Calculated properties

formula & symmetry & case & theory & theoretical bandgap energy [eV] & measured \\
\hline
hexagonal manganese metal & P6$_{3}$/mmc & 10 GPa, relaxed from P63/mmc & PBEsol+SOC & 0.0 & Mn (P4132) at ambient pressure: band gap = 0 eV (a metal, no gap) \\